Computed values

Compound  Space group  System  measured  Functional  Remark  Result
F$_{5}$Mo$_{2}$  C2/c, monoclinic  -  -  HSE  not the ground state  net moment 1.00 μB per atom
cubic perovskite potassium magnesium fluoride  Pm-3m, cubic  biaxial ε$_{∥}$ = -1%, (110) plane  unstrained KMgF3 (Pm-3m): volume = 12.67 Å³/atom (diffraction)  GGA-PBE  -  volume 13.1 Å³ per atom
AsIn$_{3}$P$_{2}$  P6$_{3}$mc, hexagonal  -  -  DFT-LDA  doubtful: the gap is so narrow that the bands may be inverted  hole mass (harmonic mean over directions) 0.064 m_e
CuNi$_{2}$O$_{3}$  P-3m1, trigonal  -  -  GGA-PBEsol  -  net moment 0.48 μB per atom
rubidium lithium rhodium fluoride Rb2LiRhF6  P-3m1  -  -  PET-MAD-S 1.6 (machine-learned potential)  -  energy of formation -2.66 eV per atom
Al$_{7}$CoTi$_{4}$  Imm2, orthorhombic  biaxial ε$_{∥}$ = -1.5%, (001) plane  -  SevenNet-l3i5 (machine-learned potential)  -  volume 15.2 Å³ per atom
FeMn$_{2}$Pt$_{3}$  Pmmm, orthorhombic  -  -  GGA-PBEsol  not the ground state; doubtful  net moment 1.88 μB per atom
B3PAsSb  P3m1  -  -  MS2  -  mean electron mass 0.33 electron masses